{"formula": "K2NaBi intermetallic", "sg": "P63/mmc, #194", "case": "-2% isotropic strain within the (0001) plane", "xc": "HSE06", "calculated lowest direct band-gap energy E_dir [eV]": 0.396, "strain-induced change in total energy [meV atom⁻¹]": 3.688, "mean in-plane stress σ_∥ (positive = tensile) [GPa]": -0.769}
{"formula": "Mn2CoIn intermetallic", "sg": "F-43m, #216", "case": "-0.5% isotropic strain within the (111) plane", "xc": "PBEsol+DMFT", "remark": "not the ground state", "largest persistent d-electron local moment in the paramagnet [μ_B]": 3.575, "largest unscreened (instantaneous) d-shell local moment [μ_B]": 3.729}
{"formula": "zirconium vanadium sulfide (ZrVS4)", "sg": "Cm, #8", "xc": "r²SCAN+D3(BJ)", "mean atomic volume [Å³ per atom]": 19.6}
{"formula": "Ca3ZnN2O", "sg": "P4/mmm", "xc": "LAK", "remark": "doubtful: it includes the strain energy of another functional's geometry", "formation energy from the elements [eV per atom]": -1.52}
{"formula": "Au2NiIn intermetallic", "sg": "I-4m2, #119", "case": "in the Au2AgIn lattice", "xc": "LDA (VWN)", "net magnetic moment μ [μB/atom]": 0.00}
{"formula": "sodium strontium tin sulfide (Na2SrSnS4)", "sg": "I-42m, #121", "xc": "PBEsol", "static k value": 14.7}
{"formula": "Sn2CuIn intermetallic", "sg": "P4/mmm, #123", "xc": "PBEsol", "remark": "without LO-TO splitting", "highest-frequency Γ mode without LO–TO splitting [1/cm]": 134}
{"formula": "Pd2CuSn4 intermetallic", "sg": "R-3m, #166", "case": "under an applied pressure of 4 GPa", "xc": "BEEF-vdW", "mean atomic volume [Å³ per atom]": 21.1}
{"formula": "zirconium sulfide (ZrS2)", "sg": "P63mc, #186", "case": "-4.5% biaxial strain parallel to (0001), zero out-of-plane strain", "xc": "rSCAN", "calculated lowest direct band-gap energy E_dir [eV]": 1.780}
{"formula": "RuPdGa2 intermetallic", "sg": "P4/mmm, #123", "xc": "vdW-DF2", "remark": "doubtful", "mean Fermi velocity ⟨v_F⟩ [10⁵ m/s]": 5.197}
{"formula": "scandium copper gallium oxide (ScCu2GaO4)", "sg": "P-3m1, #164", "case": "+0.75% isotropic strain within the (0001) plane", "xc": "r2SCAN", "lattice strain Δd/d_0 of the (0001) planes [%]": -0.365}
{"formula": "ordered Ge0.25Si0.75", "sg": "P3m1, #156", "case": "+1.2% isotropic strain within the (0001) plane", "xc": "r2SCAN", "calculated lowest direct band-gap energy E_dir [eV]": 0.809}
{"formula": "InAlGa2As2Sb2", "sg": "Pm", "xc": "r²SCAN0", "remark": "doubtful: it includes the strain energy of another functional's geometry", "ΔH_mix relative to InGa3As2Sb2 (Pm) and InAl3As2Sb2 (Pm) [meV atom⁻¹]": 1.571}
{"formula": "V2C", "sg": "R-3m", "xc": "PBEsol", "remark": "without LO-TO splitting", "highest-frequency Γ mode without LO–TO splitting [1/cm]": 739}
{"formula": "lanthanum gold palladium germanide (LaAuPdGe2)", "sg": "I-4m2, #119", "xc": "r²SCAN-L", "density of states within about 0.2 eV of the Fermi energy [states/eV per atom]": 0.380}
{"formula": "V4Rh intermetallic", "sg": "I4/m, #87", "xc": "SevenNet-l3i5 (machine-learned potential)", "remark": "without LO-TO splitting", "highest-frequency Γ mode without LO–TO splitting [1/cm]": 214}
{"formula": "ScAsS3", "sg": "R3c, #161", "xc": "PBEsol", "formation energy from the elements [eV per atom]": -1.00}
{"formula": "B20 RuGe", "sg": "P213, #198", "case": "[001] axis strained uniaxially by -1%", "xc": "PET-OMat-S (machine-learned potential)", "remark": "without LO-TO splitting", "highest-frequency Γ mode without LO–TO splitting [1/cm]": 288}
{"formula": "lanthanum aluminum germanide (La3Al4Ge2)", "sg": "P-62m, #189", "xc": "r2SCAN", "mean atomic volume [Å³ per atom]": 23.1}
{"formula": "ordered PbSi0.25Ge0.75", "sg": "P3m1, #156", "case": "-2.25% isotropic strain within the (10-10) plane", "xc": "optB88-vdW", "density of states within about 0.2 eV of the Fermi energy [states/eV per atom]": 0.219, "strain-induced change in total energy [meV atom⁻¹]": 7.634, "mean in-plane stress σ_∥ (positive = tensile) [GPa]": -1.651}
{"formula": "yttrium tantalum oxide (YTaO4)", "sg": "Cmc21, #36", "xc": "HSE06", "calculated VBM–CBM gap [eV]": 5.20, "experiment": "YTaO4 (phase not stated): optical gap 5.0 eV (luminescence excitation spectrum)"}
{"formula": "cadmium mercury zinc telluride (Cd2HgZn3Te6)", "sg": "P3m1, #156", "xc": "Stillinger-Weber (force field)", "G_Hill [GPa]": 19.31, "Young's modulus E in the Hill approximation [GPa]": 51.11, "elastic constant C11 [GPa]": 81.37, "elastic constant C12 [GPa]": 37.64, "elastic constant C13 [GPa]": 31.54, "elastic constant C33 [GPa]": 72.62}
{"formula": "tin zinc sulfide (SnZnS2)", "sg": "R3m, #160", "case": "-0.75% isotropic strain within the (0001) plane", "xc": "HSE06", "calculated VBM–CBM gap [eV]": 1.63}
{"formula": "MAX-phase Ti2GaN", "xc": "PBEsol", "phonon contribution to the basal-plane electrical resistivity at 300 K [μΩ-cm]": 19.97, "phonon-limited resistivity along the c axis at 300 K [μΩ-cm]": 21.20, "e-ph coupling constant": 0.260, "electronic MFP λ_e (T = 300 K) [nm]": 8.618}
{"formula": "MgCd2S2Te", "sg": "P3m1, #156", "case": "+4.5% isotropic strain within the (0001) plane", "xc": "TASK", "calculated VBM–CBM gap [eV]": 1.80}
{"formula": "ZrSnPtS6", "sg": "P3m1", "case": "+2.25% shear strain between [1-100] and [0001]", "xc": "rVV10", "strain-induced change in total energy [meV atom⁻¹]": 0.395, "shear stress [GPa]": 0.242}
{"formula": "strontium palladium platinum antimonide (Sr2PdPtSb2)", "sg": "Pc, #7", "case": "in the Sr2PdPtAs2 lattice", "xc": "r2SCAN", "remark": "without LO-TO splitting", "highest-frequency Γ mode without LO–TO splitting [1/cm]": 270}
{"formula": "ZrTi2Pt3GeSi2", "sg": "Cm, #8", "xc": "GW (G0W0 from r²SCAN)", "calculated VBM–CBM gap [eV]": 1.53}
{"formula": "SnHf2S2Se4", "sg": "C2", "xc": "r²SCAN+D3(BJ)", "orientationally averaged effective hole mass (harmonic average) [m₀]": 0.619}
{"formula": "HP-Bi2O3", "xc": "HSE06", "mean atomic volume [Å³ per atom]": 16.3, "experiment": "Bi2O3 (P-421c): volume 16.88 Å³/atom (diffraction)"}
{"formula": "BaVPO6", "sg": "P312", "xc": "r2SCAN", "volumetric mass density [g/cm³]": 4.514, "mean distance to the closest neighbouring atom [angstrom]": 1.836, "unit cell dimension a [angstrom]": 4.826, "c-axis length [angstrom]": 5.748, "mean P-site bond distance (CN = 6) [angstrom]": 1.712}
{"formula": "NbPt3 intermetallic", "sg": "Pm-3m, #221", "case": "+0.5% isotropic strain within the (001) plane", "xc": "HSE06", "mean atomic volume [Å³ per atom]": 15.6, "experiment": "unstrained NbPt3 (P21/m): volume 15.35 Å³/atom (diffraction)"}